First-principles data

Measurements on K2Ca(CO3)2 (R-3m) find a = 5.38, c = 18.12 Å (X-ray diffraction).
Task: estimate the PBE+D3 result for K<sub>2</sub>Ca(CO<sub>3</sub>)<sub>2</sub> (R-3m).
Answer: a-axis lattice constant 5.404 Å and c 18.083 Å

Q: What does HSE06 give for BaPd(IO3)4 (P1)?
A: The a-axis lattice constant is 5.968 Å, the cell parameter along the b axis is 7.446 Å, the c is 8.144 Å, the lattice angle α is 105.16 deg, the angle between the a and c axes is 95.11 deg and the γ is 112.49 deg.

Measurements on YAl2 (Fd-3m) find a = 7.857 Å.
Task: estimate the r2SCAN result for YAl<sub>2</sub> (Fd-3m).
Answer: a-axis lattice constant 7.852 Å

Experimentally, Sb2Te2Se (R-3m) has a = 4.178, c = 29.896 Å (rhombohedral tetradymite, 300 K, hexagonal setting, powder XRD).
Q: What does rVV10 give for tetradymite-type Sb2Te2Se (R-3m)?
A: The a-axis lattice constant is 4.302 Å and the c is 30.469 Å.